[PET-OMat-S (machine-learned potential)] W₃Rh₅ [Amm2], at 1.5 gigapascals: lowest zone-center optical phonon frequency (negative if imaginary) = 96.28 1/cm
[MACE-MPA-0 (machine-learned potential)] K₂NaTa₃O₉ [P3̄m1]: B_0 = 179 GPa
[AM05] stannite Cu2CdGeSe4 [I-42m], -3.6% biaxial strain in the (001) plane: calculated E_g = 0.0 eV [measured: unstrained Cu2CdGeSe4 (I-42m): band gap 1.29 eV (300 K)]
[r2SCAN+D3(BJ)] ordered W₀.₂₅Mo₀.₇₅S₂ [P6̄m2] (remark: without LO-TO splitting): ω_max(Γ) = 476 1/cm
[r²SCAN] Rb₃RhH₆ [Fm3̄m], uniaxial strain ∥ [110]: -2.4%: ε(0) = 7
[DFT-LDA] MgHfO₃ [R3c]: mean atomic volume = 11 Å³ per atom
[LAK] SrCa₂AuN [P4/mmm]: mean atomic volume = 25 Å³ per atom
[r²SCAN] ZrNb₄ [R3̄m]: lowest zone-center optical phonon frequency (negative if imaginary) = 108.3 1/cm
[PET-OMat-S (machine-learned potential)] Al₂Ga₃N₄P [Imm2]: VRH shear modulus G = 82.91 GPa, modulus of elasticity (Hill average) = 207.8 GPa, frequency of the highest optical mode at Γ in the computed cell = 692.8 1/cm, ΔE_mix vs. Imm2 Al₅N₄P and Imm2 Ga₅N₄P = 8.403 meV/atom, Poisson's ratio (Voigt–Reuss–Hill average) = 0.253, Vickers hardness (empirical model) = 12.52 GPa
[r²SCAN] K₂CsSbO₄ [I4̄]: mean atomic volume = 22 Å³ per atom
[r²SCAN] Mg₂TaIn [P4/mmm]: E_f = 0.1 eV atom⁻¹
[GGA-PBEsol] LaCuSb2 [P4/nmm] (remark: doubtful): density of states within about 0.2 eV of the Fermi energy = 0.309 states/eV per atom
[r²SCAN] Cu₂ZnSiS₄ [Pc], +2.4% biaxial (100) strain at constant perpendicular cell length: lowest zone-center optical phonon frequency (negative if imaginary) = 69.41 1/cm, mean clamped-ion dielectric constant = 6.682, mean long-wavelength refractive index = 2.585
[r²SCAN] BeZn₂Se₃ [P3m1]: mean atomic volume = 21 Å³ per atom
[PET-OMat-S (machine-learned potential)] Co4Zn [I4/m], at 8 GPa: lowest zone-center optical phonon frequency (negative if imaginary) = 185.5 1/cm
[DFT-LDA] WRh₃ [Pm3̄m] (remark: without LO-TO splitting): ω_max(Γ) = 222 1/cm